DFT results

Compound, Space group, Method, Remark, top zone-centre optical mode [cm^-1], experiment
HP3-SiS₂, -, B3LYP, without LO-TO splitting, 530, "SiS2 (bulk chain structure of edge-sharing tetrahedra, Ibam): highest zone-centre phonon 630 cm⁻¹ (Raman)"
corundum-type Mg₄Ta₂O₉, -, r²SCAN, without LO-TO splitting, 818, "highest zone-centre phonon 823 cm⁻¹ (powder, 84 K, Raman scattering)"
Li₂FeInO₄, I-4m2, r²SCAN+U, without LO-TO splitting, 623, -
Na2O2, P-62m, r²SCAN0, without LO-TO splitting, 944, "highest zone-centre phonon 793 cm⁻¹ (powder, Raman spectroscopy)"
orthorhombic perovskite ScAlO₃, -, r²SCAN0, without LO-TO splitting, 754, -
dmitryivanovite (CaAl₂O₄), -, r²SCAN, without LO-TO splitting, 893, -
pyrite-type SiN₂, -, r²SCAN, without LO-TO splitting, 1019, -
Sr₂PbO₄, Cmce, HSE06, without LO-TO splitting, 661, -
Ca₂Ge₇O₁₆, P-4b2, r²SCANh, without LO-TO splitting, 893, -
Cs₂ZnTiS₄, Fddd, HSEsol, without LO-TO splitting, 473, -
CuGaTeS, I2₁2₁2₁, HSEsol, without LO-TO splitting, 323, -
zinc-blende CdTe, F-43m, r²SCAN+rVV10, without LO-TO splitting, 140, highest zone-centre phonon 141 cm⁻¹ (Raman scattering)
Tl₂MnSnSe₄, I-42m, r²SCAN+rVV10, without LO-TO splitting, 252, -
NaBiTe₂, R-3m, r²SCAN+rVV10, without LO-TO splitting, 148, -
monoclinic Y₂MoO₆, -, HSE06, without LO-TO splitting, 902, -
wurtz-stannite AgCd₂GaS₄, -, r²SCAN, without LO-TO splitting, 348, -
wurtzite ZnO, P63mc, B3LYP, without LO-TO splitting, 537, "highest zone-centre phonon 552 cm⁻¹ (the silent B1 mode, at 10 K, by inelastic neutron scattering, on a single crystal)"
Rb2As3, Fmmm, HSE06, without LO-TO splitting, 295, -
ScGa(BO₃)₂, R-3, r²SCAN, without LO-TO splitting, 1240, -
Cd2Nb2O7, Fd-3m, r²SCAN, without LO-TO splitting, 889, -
BaSr₃O₄, Pm-3m, PBE0, without LO-TO splitting, 305, -
ScSbTe₃, Pnma, r²SCAN+rVV10, without LO-TO splitting, 253, -
InP, -, B3LYP, without LO-TO splitting, 288, "highest zone-centre phonon 306.9 cm⁻¹ (zinc blende (B3), confocal micro-Raman)"
BaZnGeSe₄, Ama2, r²SCAN, without LO-TO splitting, 296, -